Simulation summary

crystal	symmetry	system	experiment	method	remark	result
cubic MgTb	Pm-3m	-	-	GGA-PBEsol	doubtful	density of electronic states g(E) within roughly 0.4 eV on either side of the Fermi level 3.773 states/eV per atom
monoclinic Na2Li2MgZnTe4	Cm	-	-	r²SCAN	-	average volume per atom 27 Å³ per atom
Au5Ag6Cu	Immm	(001) surface, 18.1 Å film	-	r²SCAN	-	nearest-neighbor distance averaged over all atoms 2.814 Å; vertical distance between the film's topmost and bottommost nuclei 16.26 Å; minimum nearest-neighbour distance 2.713 Å
tetragonal Pb5SSe4	I4/m	Sb on the Pb site (next to 2 S and 4 Se), on 1 of 15 sublattice sites	-	HSE	doubtful: it includes the strain energy of another functional's geometry	substitutional energy 1.7 eV
rhombohedral SrZnO2	R-3m	(11-20) surface plane, thickness t = 5.7 Å	-	r²SCAN	-	valence band maximum below the vacuum level 4.5 eV
orthorhombic Ta4VSi	Amm2	-	-	PET-OMat-S (machine-learned potential)	-	E_form -0.1 eV per atom
orthorhombic CaPb2Te3	Immm	(010) surface plane, thickness t = 12.8 Å	-	HSE12	-	computed VBM–CBM gap 2.1 eV
orthorhombic Co5NiGa6	Cmmm	(010) surface plane, thickness t = 12.0 Å	-	PET-OMat-S (machine-learned potential)	-	surface formation energy 1.2 J m⁻²
2H-NbSe2	P63/mmc	Ga on the Nb site, on 1 of 8 sublattice sites	-	DFT-LDA	doubtful: it includes the strain energy of another functional's geometry	substitutional energy 2.7 eV
HfSe3	P21/m	-	a = 5.379 Å (295 K, powder X-ray diffraction, on the paper's own axes)	r2SCAN+D3(BJ)	-	lattice parameter along the a axis 5.397 Å; b 3.723 Å; lattice parameter c 9.457 Å
monoclinic SnGe3C	Cm	-	-	BLYP	-	density of electronic states g(E) within roughly 0.4 eV on either side of the Fermi level 0.120 states/eV per atom
rhombohedral CdHgS2	R-3m	(10-10) surface plane, thickness t = 5.9 Å	-	SG4	-	computed minimum vertical band gap 0.310 eV